Computed values

## InGa5AsSb5 (P3m1), uniaxial strain ε = +2.4% along [0001]
AM05 results
strain energy per atom: 4.566 meV/atom
stress along the uniaxial loading direction (positive for tension): 2.200 GPa

## Cs2UO4 (Cmmm), uniaxial strain ε = +2% along [100]
HSE results
cell length a: 9.494 angstrom
cell parameter along the b axis: 11.19 angstrom
lattice parameter c: 3.573 angstrom
mass per unit volume: 4.970 g/cm3
average nearest-neighbor distance ⟨dNN⟩: 2.294 angstrom
minimum distance from Cs to its nearest neighbors: 2.992 angstrom
experimental value: unstrained Cs2UO4 (I4/mmm): density = 6.59 g/cm³ (ceramic, 298 K, theoretical density from X-ray lattice parameters, spark plasma sintered sample, powder XRD)

## Ti4MnCu (P4/mmm)
HSE results
remark: doubtful: it includes the strain energy of another functional's geometry
formation energy per atom: 0.16 eV atom⁻¹

## Pt5ZnP (P4/mmm), under an applied pressure of 2.5 GPa
r²SCAN results
electronic DOS in a window of about ±0.2 eV centered on the Fermi energy: 0.415 states/eV per atom

## MgSn2Br6 (C2/m)
r²SCAN+rVV10 results
mass per unit volume: 4.464 g/cm3
average nearest-neighbor distance ⟨dNN⟩: 2.742 angstrom
cell length a: 16.89 angstrom
cell parameter along the b axis: 4.070 angstrom
lattice parameter c: 8.025 angstrom
lattice angle β of the conventional cell: 91.68 °

## La2ZrScGa4 (P4/mmm)
r²SCAN results
volume per atom: 22.5 Å3/atom

## La2Se2HF (P-6m2)
HSE results
Debye temperature from elastic constants: 339.5 K

## C11H8BrN3O (P-1), under an applied pressure of 4 GPa
r²SCAN+D3(BJ) results
volume per atom: 8.8 Å3/atom
experimental value: C11H8BrN3O (P-1) at ambient pressure: volume = 10.93 Å³/atom (173 K, diffraction)

## CrInAl2 (I4/mmm)
PET-OMat-S (machine-learned potential) results
G_VRH: 51.16 GPa
Young's modulus (Voigt–Reuss–Hill average): 127.9 GPa
maximum zone-centre vibrational frequency of the computational cell: 322.3 cm-1
VRH Poisson's ratio: 0.250
polycrystalline P-wave velocity: 5.198 km s⁻¹
isotropic aggregate VS: 3.000 km s⁻¹

## V3NbAl2N2 (P3m1)
PET-MAD-S 1.6 (machine-learned potential) results
remark: without LO-TO splitting
highest optical phonon frequency at Γ: 529 cm-1

## TiNb15 (Pm-3m), +1.6% biaxial strain in the (110) plane
HSE results
electronic DOS in a window of about ±0.4 eV centered on the Fermi energy: 1.165 states/eV per atom
strain energy per atom: 2.105 meV/atom
average in-plane stress (tensile positive): -0.173 GPa

## TaTi6 (I4/mmm)
r²SCAN results
mass per unit volume: 6.413 g/cm3
average nearest-neighbor distance ⟨dNN⟩: 2.818 angstrom
cell length a: 3.398 angstrom
lattice parameter c: 21.00 angstrom
average of the 8 shortest interatomic distances from the Ti site: 2.836 angstrom

## Sb4TeSe3Cl4 (P3m1), biaxial ε∥ = -2.4%, (0001) plane
MACE-MPA-0+D3(BJ) (machine-learned potential) results
volume per atom: 29.4 Å3/atom

## Ga4PAs3 (Amm2)
GGA-PBEsol results
volume per atom: 22.0 Å3/atom

## Ca2PdGa3 (Fmmm)
vdW-DF-C09 results
computed electronic band gap: 0.00 eV

## CuBSSe (Cc), at 12 GPa
r²SCAN results
volume per atom: 14.1 Å3/atom

## ZnAu2Ga (P63/mmc)
r²SCAN results
cell length a: 4.320 angstrom
lattice parameter c: 8.628 angstrom
mass per unit volume: 12.60 g/cm3
average nearest-neighbor distance ⟨dNN⟩: 2.675 angstrom
minimum distance from Ga to its nearest neighbors: 2.621 angstrom
maximum first-shell bond length around gallium: 2.621 angstrom

## Pd4Ag5 (C2/m), biaxial ε∥ = +0.75%, (001) plane
EAM (force field) results
strain energy per atom: 0.768 meV/atom
average in-plane stress (tensile positive): 1.016 GPa

## Rb2LiAsF6 (Fm-3m)
GGA-PBEsol results
remark: doubtful
effective mass of electrons: 1.43 mₑ

## Fe4Si3Ge3 (C222), uniaxial strain ε = -1.5% along [001]
r²SCAN results
cell length a: 7.629 angstrom
cell parameter along the b axis: 7.669 angstrom
lattice parameter c: 8.504 angstrom
mass per unit volume: 7.016 g/cm3
average nearest-neighbor distance ⟨dNN⟩: 2.249 angstrom
minimum distance from Fe to its nearest neighbors: 2.225 angstrom

## La4GePTe2 (Cmmm)
GGA-PBEsol results
volume per atom: 30.4 Å3/atom

## O (I4/mmm), under an applied pressure of 6 GPa
vdW-DF2 results
electronic DOS in a window of about ±0.2 eV centered on the Fermi energy: 0.428 states/eV per atom
mean Fermi speed: 5.084 10⁵ m/s

## Cd2SeTe (Pmmn)
rev-vdW-DF2 results
computed electronic band gap: 0.00 eV

## RuIrCo (P3m1), under an applied pressure of 8 GPa
LAK results
electronic DOS in a window of about ±0.2 eV centered on the Fermi energy: 0.776 states/eV per atom
near-EF spin polarization: -4.06 %
largest atomic spin magnetic moment: 2.188 μ_B